Simulation summary

CuAl$_{5}$ in No. 167; EAM (force field); G$_{VRH}$: 32.44 GPa; E$_{VRH}$: 87.02 GPa; C$_{11}$: 149.8 GPa; C$_{12}$: 77.67 GPa; C$_{13}$: 63.01 GPa; C$_{33}$: 123.7 GPa
Ta2O5 in C2/m, +0.8% uniaxial strain along [010]; PBEsol; a-axis length: 8.486 Å; lattice parameter b: 6.779 Å; unit-cell parameter c: 5.694 Å; density ρ: 5.901 g/cm^3; nearest-neighbor distance averaged over all atoms: 1.877 Å; shortest O nearest-neighbour distance: 1.855 Å [experiment: unstrained Ta2O5 (phase not stated): density 8.02 g/cm³]
ZrTi$_{2}$SnS$_{8}$, ultrathin sheet; PBEsol+SOC; valence band maximum below the vacuum level: 6.15 eV
NbWS2Se2 in P3m1; GFN1-xTB (tight binding); DOS within ~0.2 eV of E$_{F}$: 0.770 states/eV per atom; C$_{11}$: 139.0 GPa; C$_{12}$: 34.67 GPa; C$_{13}$: 16.11 GPa; C$_{33}$: 92.84 GPa; C$_{44}$: -3.51 GPa
Y6AlN7 in C2/m; PBE (remark: doubtful); CBM effective mass: 0.22 mₑ
Ga$_{4}$TeSe$_{3}$ in No. 156, +2.4% uniaxial strain parallel to [11-20]; vdW-DF-cx; E$_{strained}$ − E$_{unstrained}$: 3.656 meV/atom; uniaxial stress (tension positive): 1.625 GPa
PtNi3Si4 in R3; LDA; atomic volume: 11.8 Å³ per atom
CdSe (cadmium selenide) in No. 225; PBEsol; density ρ: 7.128 g/cm^3; nearest-neighbor distance averaged over all atoms: 2.814 Å; a-axis length: 5.629 Å; average distance from the Cd site to its 6 nearest neighbors: 2.814 Å [experiment: CdSe (hexagonal, P63mc): density 5.655 g/cm³ (single crystal, 298 K)]
carobbiite (potassium fluoride), +1.6% equibiaxial strain in (001); PBEsol+D3(BJ) (remark: without LO-TO splitting); highest phonon wavenumber at q = 0 (without LO–TO splitting): 219 cm^-1 [experiment: unstrained KF (Fm-3m): highest zone-centre phonon 185.8 cm⁻¹]
Al$_{4}$Se$_{3}$S in No. 8, lattice fixed to that of Ga$_{4}$Se$_{3}$S; LDA; computed bandgap energy: 0.85 eV
Hg$_{2}$SSe in No. 160, lattice fixed to that of Cd$_{2}$SSe; PBEsol (remark: without LO-TO splitting); highest phonon wavenumber at q = 0 (without LO–TO splitting): 254 cm^-1
SiGe in No. 156; HSE06; computed bandgap energy: 1.04 eV [experiment: Si0.5Ge0.5 (alloy, amorphous): optical gap 1.45 eV (film, hydrogenated a-Si,Ge:H, about 50 at.% Ge, glow discharge, Tauc plot)]